formula; space group; case; method; remark; result; measured
rhombohedral GaAl2B2N5; R3m; R3m order with 0% unlike pairs; DFT-PBEsol; -; "unit-cell edge length a 2.916 Å; cell length c 35.89 Å; ρ 4.058 g/cm³; average nearest-neighbor distance ⟨d_NN⟩ 1.692 Å"; -
2H-AlP; -; +3% uniaxial strain along [11-20], other dimensions held; DFT-PBEsol; without LO-TO splitting; ω_max(Γ) 418 cm⁻¹; -
orthorhombic SiSe2; -; +3% biaxial strain in the (100) plane; r²SCAN+D3(BJ); -; volume per atom 29.1 A^3/atom; unstrained SiSe2 (Ibam): volume 28.28 Å³/atom (diffraction)
trigonal Se; P3121; -; PET-OMAD-S+D3(BJ) (machine-learned potential); -; volume per atom 22.4 A^3/atom; volume 27.26 Å³/atom (diffraction)
CdSiN2; R3m; -; PBE+D3(BJ); -; volume per atom 12.2 A^3/atom; -
tetragonal LaCo2As2; I4/mmm; +3% biaxial strain in the (001) plane, other dimensions held; DFT (LDA); doubtful: it includes the strain energy of another functional's geometry; energy difference ΔE with respect to the unstrained lattice 48.30 meV per atom; -
rock-salt TiC; Fm-3m; -0.75% biaxial strain in the (001) plane; MEAM (force field); -; wavenumber of the lowest-lying optical phonon at the Brillouin zone centre (negative if imaginary) 674.0 cm⁻¹; -
orthorhombic Pd3AlPb2I2; Imm2; -; rev-vdW-DF2; -; "unit-cell edge length a 4.110 Å; cell parameter along the b axis 4.454 Å; cell length c 22.97 Å; ρ 8.011 g/cm³; average nearest-neighbor distance ⟨d_NN⟩ 2.781 Å"; -
orthorhombic ordered In1.5Al0.5NSb; Pmm2; -; PET-OMAD-S (machine-learned potential); without LO-TO splitting; ω_max(Γ) 676 cm⁻¹; -
BaTeSe; Fmmm; -; HSE06@PBE; -; computed band gap 1.11 eV; -
cubic ZrO2; -; -; AM05; -; volume per atom 10.8 A^3/atom; volume 11.34 Å³/atom (diffraction)
AgAsSe2; R-3m; -; DFT-PBE; -; ΔH_f -0.08 eV atom⁻¹; AgAsSe2 (phase not stated): formation enthalpy -54.4 kJ/mol (298 K, EMF)
rhombohedral Ga5ScN6; R3; -; DFT (r2SCAN); -; "c13 112.9 GPa; c33 295.6 GPa; c44 86.50 GPa; Poisson's ratio (Hill) 0.290; polycrystalline longitudinal sound velocity 7.372 km/s; transverse wave speed c_T in a polycrystalline solid 4.008 km/s"; -
cubic Ni2InSb; Fm-3m; at 4 GPa; DFT-PBEsol; -; "unit-cell edge length a 6.240 Å; ρ 9.677 g/cm³; average nearest-neighbor distance ⟨d_NN⟩ 2.702 Å; shortest In–X distance (X in the first shell) 2.702 Å; maximum distance from In to its first-shell neighbors 2.702 Å; ΔV/V -2.952 %"; -
cubic InF3; Pm-3m; -3% biaxial strain in the (110) plane; DFT-PBE; -; "ρ 3.998 g/cm³; average nearest-neighbor distance ⟨d_NN⟩ 2.065 Å; shortest In–X distance (X in the first shell) 2.034 Å; maximum distance from In to its first-shell neighbors 2.096 Å; (110) out-of-plane strain 2.882 %"; unstrained InF3 (hexagonal, R-3c): density 4.39 g/cm³ (298 K)
thenardite (Na2SO4); Fddd; +1.5% biaxial strain in the (001) plane; DFT (r2SCAN); -; "maximum distance from Na to its first-shell neighbors 2.510 Å; (001) out-of-plane strain -0.532 %"; -
orthorhombic TaVS5; Amm2; -; vdW-DF-cx; -; total magnetic moment per atom 0.08 μ_B/atom; -
orthorhombic RbVOF4; Pnma; -; PBE+U; -; "unit-cell edge length a 5.542 Å; cell parameter along the b axis 6.381 Å; cell length c 13.67 Å"; -
GeSSe; -; atomically thin sheet, +1% biaxial strain in its plane; hybrid DFT (HSE06); -; computed band gap 0.86 eV; -
hexagonal CuFe; P-6m2; -3% biaxial strain in the (10-10) plane, other dimensions held; DFT-PBEsol; -; total magnetic moment per atom 1.10 μ_B/atom; unstrained CuFe (alloy, Fm-3m): saturation moment per atom 1.162 μB (0 K, saturation magnetization)
monoclinic HfTi2SiO8; Pm; -; vdW-DF2; -; ΔH_f -3.33 eV atom⁻¹; -
Pb2CrWTe6; -; atomically thin sheet; hybrid DFT (HSE06); -; total magnetic moment per atom 0.23 μ_B/atom; -
orthorhombic ordered InSe0.5S0.5; Pmn21; -; WC; doubtful: it includes the strain energy of another functional's geometry; ΔH_f -0.53 eV atom⁻¹; -
tetragonal In3O4Br; P4/mmm; at 8 GPa; DFT-PBEsol; -; "unit-cell edge length a 3.759 Å; cell length c 7.956 Å; ρ 7.212 g/cm³; average nearest-neighbor distance ⟨d_NN⟩ 2.238 Å; shortest Br–X distance (X in the first shell) 3.227 Å; maximum distance from Br to its first-shell neighbors 3.978 Å"; -
Al8As7Sb; Pm; -; DFT (r2SCAN); -; "unit-cell edge length a 9.671 Å; cell parameter along the b axis 4.048 Å; cell length c 9.671 Å; ρ 3.785 g/cm³; average nearest-neighbor distance ⟨d_NN⟩ 2.468 Å; angle β between the conventional lattice vectors a and c 92.90 deg"; -
trigonal Zr2InS3; P-3m1; +0.8% biaxial strain in the (10-10) plane; PET-OMAD-S (machine-learned potential); -; "energy difference ΔE with respect to the unstrained lattice 0.635 meV per atom; average in-plane normal stress (+ tensile, − compressive) 0.574 GPa"; -
hexagonal Hf7V; P-6m2; -; DFT-PBE; doubtful: the average over energy may be far from the value at the Fermi level itself, and can even change the other way; DOS near E_F (about ±0.2 eV) 1.201 states/eV per atom; -
rhombohedral Y3GaN4; R-3m; -; SCAN; -; computed E_g^dir 1.789 eV; -
tetragonal SiO2; I-4; -1.5% biaxial strain in the (110) plane; PET-OMAD-S (machine-learned potential); -; "energy difference ΔE with respect to the unstrained lattice 1.306 meV per atom; average in-plane normal stress (+ tensile, − compressive) -0.853 GPa"; -
tetragonal Mg4PbP2Bi2; P4/mmm; -; DFT (r2SCAN); -; volume per atom 27.6 A^3/atom; -
tetragonal PbSnF2Cl2; P4mm; -; DFT-PBE; -; computed band gap 2.62 eV; -
WS2; -; atomically thin sheet, +0.5% uniaxial strain in its plane, at right angles to a shortest lattice vector; DFT-PBEsol; -; "energy difference ΔE with respect to the unstrained lattice 0.291 meV per atom; uniaxial stress as force per unit width (positive for tension) 0.732 N/m"; -